Computed values

Within HSE03, PdNi₂Tl (No. 123) (remark: doubtful; without LO-TO splitting) is found to have a maximum zone-center phonon frequency (no LO-TO splitting) of 183 cm⁻¹.
CdY₂O₄ (No. 63) was studied in DFT (LDA), where its average electron effective mass equals 0.38 mₑ.
ordered MgScMo₀.₅W₀.₅O₄ (No. 12) (+0.75% uniaxial strain along [010]) was studied in PET-OMat-S (machine-learned potential) (remark: not the ground state; doubtful: it relaxed to a cell whose proportions differ from the given one's by over 8%), where its ΔE vs. the undeformed cell equals 0.386 meV/atom and its uniaxial stress σ (positive in tension) equals 1.294 GPa.
layered perovskite Rb₂MgF₄ (+3% uniaxial strain along [100]) was studied in r²SCAN+D3(BJ), where its average volume per atom equals 16 A^3/atom.
Within DFT-HSE06, TbRu₂B₂ (No. 139) (-1.5% uniaxial strain along [110]) is found to have an average volume per atom of 15 A^3/atom.
Within PET-OMAD-S+D3(BJ) (machine-learned potential), ordered Mg₀.₂Zn₀.₈S (No. 160) is found to have a bulk elastic modulus of 76 GPa.
Ta₂O₅ (tantalum pentoxide) (No. 65) was studied in PET-OMAD-S (machine-learned potential), where its average volume per atom equals 14 A^3/atom. As measured, Ta2O5 (Pmmm) has a volume of 12.73 Å³/atom (diffraction).
LaAuSn (No. 186) (-1% biaxial strain in the (0001) plane) was studied in DFT-r2SCAN, where its ΔE vs. the undeformed cell equals 2.259 meV/atom and its average in-plane stress (tensile positive) equals -1.332 GPa.
Within PET-MAD-S 1.6+D3(BJ) (machine-learned potential), ordered CuAl₀.₅In₀.₅Se₀.₅S₀.₅Te (No. 1) is found to have a G_VRH of 23.63 GPa, an isotropic Young's modulus in the Voigt–Reuss–Hill (VRH) scheme of 62.72 GPa, an ω_max(Γ) of the simulation cell of 385.9 cm⁻¹, a mixing energy relative to Cu₂Al₂SeSTe₂ and Cu₂In₂SeSTe₂ in the C2 structure of 3.454 meV/atom, a Poisson's ratio (Voigt–Reuss–Hill average) of 0.327 and a longitudinal wave speed cL in a polycrystal of 4.129 km s⁻¹.
Within PET-OMat-S (machine-learned potential), Ti₂NiSi₂ (No. 127) (remark: without LO-TO splitting) is found to have a maximum zone-center phonon frequency (no LO-TO splitting) of 468 cm⁻¹.
YAu₂Al (No. 225) was studied in WC, where its electronic density of states near the Fermi level (within about 0.2 eV) equals 0.430 states/eV per atom.
Within DFT-r2SCAN, Sr₂Au₃Ge (No. 166) (+1.5% biaxial strain in the (0001) plane) (remark: without LO-TO splitting) is found to have a maximum zone-center phonon frequency (no LO-TO splitting) of 140 cm⁻¹.
GeO₂ (germanium dioxide) (No. 15) was studied in DFT-PBEsol, where its average volume per atom equals 13 A^3/atom. Experiment gives GeO2 (P42/mnm) a volume of 9.22 Å³/atom (diffraction).
Within r²SCAN+SOC, Ba₂SrSc (No. 99) (remark: without LO-TO splitting) is found to have a maximum zone-center phonon frequency (no LO-TO splitting) of 146 cm⁻¹.
GaAlB2N4 (R3m) was studied in DFT-PBEsol, where its total (electronic + ionic) dielectric constant equals 10.
Within DFT-HSE06, Al₃BNP₃ (No. 8) is found to have an average volume per atom of 16 A^3/atom.
In₄NP₂As (No. 38) was studied in DFT-PBEsol, where its E_form equals 0.0 eV per atom.
Within r²SCAN+rVV10, HfTi₂O₆ (No. 8) (remark: doubtful: it includes the strain energy of another functional's geometry) is found to have an E_form of -3.5 eV per atom.
Within DFT-r2SCAN, HgBe₃S₂Se₂ (No. 25) is found to have an average volume per atom of 18 A^3/atom.
RbKLi2Se2 (P4mm) (+3% biaxial strain in the (110) plane, other dimensions held) was studied in MS1, where its computed bandgap equals 2.9 eV.
Within DFT-r2SCAN, SrCaGe (No. 216) is found to have a computed lowest direct band-gap energy E_dir of 0.687 eV.
Within MVS, FeNbF₆ (No. 225) (-0.5% biaxial strain in the (001) plane) is found to have a magnetic moment of 0.4 Bohr magnetons per atom.
BaCaZnAg (Amm2) was studied in DFT-r2SCAN, where its E_form equals -0.2 eV per atom.
Within N12, FeAsTe (No. 14) (-3% uniaxial strain along [010]) is found to have a lowest zone-center optical phonon frequency (negative if imaginary) of 101.3 cm⁻¹.